Calculated properties

When ordered Hf0.5Ti0.5Se2 [P2/m, #10] (at 1 GPa) is calculated with r2SCAN+D3(BJ)+SOC, the mean atomic volume is 22.8 Å³/atom.

When FePtCu2 [P4mm, #99] is calculated with EAM (force field), the minimum optical phonon frequency ω_min at the Γ point (imaginary modes negative) is 99.95 cm^-1.

When Li2Pb2Se3 [C2/m, #12] is calculated with DFT-r2SCAN, the mean atomic volume is 25.9 Å³/atom.

When HfMoGe [Pnma, #62] ((010) biaxial strain, ε = +0.5%) is calculated with DFT-PBEsol, the density of electronic states g(E) within roughly 0.4 eV on either side of the Fermi level is 0.467 states/eV per atom, the elastic strain energy is 0.688 meV atom⁻¹ and the mean in-plane stress (negative in compression) is 1.315 GPa.

Experiment gives unstrained GaSe (R3m) a band gap of 2.1 eV (Photoluminescence). We ran SOGGA on γ-GaSe [R3m] (-1% uniaxial strain along [1-100]) and found that its computed lowest direct band-gap energy E_dir is 1.016 eV.

We ran RPA@r2SCAN on CaTlSeBr [R3m] and found that its formation enthalpy is -1.65 eV per atom.

When Y2Sc4In2PN [I4/mmm, #139] is calculated with DFT-PBEsol (remark: doubtful: the cell and its end members may not have kept one structure), the E_mix (ref. YSc2InN and YSc2InP, both P4/mmm) is -8.202 meV atom⁻¹.

When Hf2ZrCuN [P4/mmm, #123] is calculated with HISS, the computed band gap is 0.00 eV.

We ran DFT (LDA) on KLiHgF6 [P312, #149] and found that its formation enthalpy is -2.06 eV per atom.

We ran vdW-DF3-opt1 on CsBeAs [P63/mmc] and found that its m_h* (harmonic average over directions) is 0.333 m_e, its Hill shear modulus is 29.94 GPa, its E_VRH is 72.02 GPa, its energy difference ΔE with respect to the C2/m phase is 82.88 meV atom⁻¹ and its Hill-averaged Poisson ratio is 0.203.

As measured, unstrained ZrTe (P-6m2) has a volume of 23.68 Å³/atom (diffraction). When ZrTe [P-6m2] (+1.5% uniaxial strain along [11-20]) is calculated with CHGNet 0.3.0 (machine-learned potential) (remark: doubtful: it relaxed to a cell whose proportions differ from the given one's by over 8%), the mean atomic volume is 24.4 Å³/atom.

We ran DFT-HSE06 on SrZn2GaSi [I4mm, #107] (remark: without LO-TO splitting) and found that its highest optical phonon frequency at Γ is 313 cm^-1.

When La3AlO [Pm-3m, #221] is calculated with DFT-PBEsol, the maximum zone-centre vibrational frequency of the computational cell is 372.3 cm^-1, the Hill-averaged Poisson ratio is 0.268, the polycrystalline P-wave velocity is 4.532 km s⁻¹, the aggregate shear-wave velocity V_S is 2.552 km s⁻¹ and the Debye temperature Θ_D from the average sound velocity is 291.0 K.

Experimentally, ZnS (8-layer polytype, P63mc) at ambient pressure has a volume of 19.71 Å³/atom (diffraction). When 8H-ZnS [P63mc] (at 3 GPa) is calculated with DFT-PBEsol, the mean atomic volume is 18.6 Å³/atom.

We ran HSEsol on Cu2InBSe4 [I-4, #82] and found that its m_h* (harmonic average over directions) is 0.311 m_e.

We ran DFT-PBEsol on ScZn2 [Fd-3m] and found that its density of electronic states g(E) within roughly 0.4 eV on either side of the Fermi level is 0.880 states/eV per atom, its Hill shear modulus is 51.76 GPa, its E_VRH is 130.9 GPa, its Drude plasma energy ħω_p averaged over directions is 4.200 eV, its orientationally averaged ρλ figure of merit is 10.89 10⁻¹⁶ Ω m² and its energy difference ΔE with respect to the P6/mmm phase is 17.07 meV atom⁻¹.